Task: estimate the HSE06 result for an In2TeMoO8(010) slab (space group No. 65) (d_slab = 10.4 Å).
Answer: theoretical Eg^dir 0.716 eV

Task: estimate the rVV10 result for a sheet of InSbS2Se (space group P21/m) (1 layer).
Answer: theoretical Eg^dir 1.417 eV

Q: What does HISS give for Mg2CdZn2Se5 (space group No. 160)?
A: The theoretical Eg^dir is 2.568 eV.

Q: What does HSE06 give for a (010)-oriented slab of Ag2PdF4 (thickness: approx. 9 Å, indexing: ordered cell, substitution: H for outermost F)?
A: The theoretical Eg^dir is 2.921 eV.

Task: estimate the HISS+SOC result for a sheet of HfZr3Se8 (space group R-3m) (3 layers).
Answer: theoretical Eg^dir 1.107 eV and hole effective mass (harmonic mean over directions) 0.186 m₀

Q: What does HISS give for a MgNiO3(0001) slab (space group No. 148) (d_slab = 18.0 Å) (remark: doubtful: the cell may not be fully relaxed)?
A: The theoretical Eg^dir is 3.340 eV.

Q: What does PBEsol give for a Ba2ThAg2Se5(010) slab (space group No. 12) (d_slab = 6.5 Å)?
A: The theoretical Eg^dir is 0.830 eV.

Q: What does r2SCAN give for a Sr2In2O5(100) slab (space group No. 12) (d_slab = 14.4 Å)?
A: The theoretical Eg^dir is 2.296 eV.

Task: estimate the LDA result for the (010) surface of Rb2ZrCl4Br2 (space group C2/m) (3.6 Å film).
Answer: theoretical Eg^dir 3.235 eV
When bulk Rb2ZrCl4Br2 (alloy, Fm-3m) is measured, the optical gap is 3.78 eV (optical band gap).

Task: estimate the LDA result for a cesium magnesium triiodide(10-10) slab (space group No. 194) (d_slab = 14.1 Å).
Answer: theoretical Eg^dir 3.279 eV
Experiment gives bulk CsMgI3 (CsNiCl3 type, P63/mmc) a band gap of 4.8 eV (approximate value).

Q: What does HSE06+D3 give for MgSn2O3 (space group No. 59)?
A: The theoretical Eg^dir is 2.101 eV.

Task: estimate the HSE06+D3 result for an ultrathin sheet of PtS2Cl2 (space group No. 12) (1-layer slab).
Answer: theoretical Eg^dir 1.389 eV

Task: estimate the LDA result for an indium sesquioxide(010) slab (space group No. 60) (d_slab = 8.3 Å).
Answer: theoretical Eg^dir 0.332 eV
Measurements on bulk In2O3 (bixbyite, Ia-3) find a band gap of 2.9 eV.

Q: What does optB86b-vdW give for Ca2MgWN4 (space group No. 31)?
A: The theoretical Eg^dir is 2.769 eV.

Q: What does HSE06 give for a PbCdSnTe3(010) slab (space group No. 44) (d_slab = 9.4 Å)?
A: The theoretical Eg^dir is 0.520 eV.

Task: estimate the rMGGAC result for AgIBr2 (space group No. 12).
Answer: theoretical Eg^dir 1.202 eV

Task: estimate the HSEsol result for the (010) surface of LiAlSe2 (space group Pna21) (8.3 Å film).
Answer: theoretical Eg^dir 3.889 eV
Experimentally, bulk LiAlSe2 (Pna21) has a band gap of 3.6 eV (powder, optical band gap).

Q: What does HSE06 give for K3OBr (space group No. 127)?
A: The theoretical Eg^dir is 2.139 eV.

Task: estimate the vdW-DF-cx result for Na2Cu2ZrS4 (space group No. 12) (remark: doubtful: the gap is so narrow that the bands may be crossed or inverted).
Answer: theoretical Eg^dir 0.021 eV

Q: What does r2SCAN give for potassium bisulfide (space group No. 63)?
A: The theoretical Eg^dir is 3.757 eV.

Task: estimate the HSE06 result for a CsTiSeS2(110) slab (space group No. 2) (d_slab = 3.4 Å) (remark: doubtful: the k-mesh, or the interpolation on it, may be too coarse).
Answer: theoretical Eg^dir 0.501 eV

Q: What does HISS give for the (100) surface of ZrS2 (space group P21/m) (14.4 Å film)?
A: The theoretical Eg^dir is 2.452 eV.

Task: estimate the HSE06 result for an ultrathin sheet of W3MoS4Te4 (space group No. 8) (2L).
Answer: theoretical Eg^dir 1.715 eV

Q: What does HSE06 give for gallium orthotantalate (space group No. 30)?
A: The theoretical Eg^dir is 5.276 eV.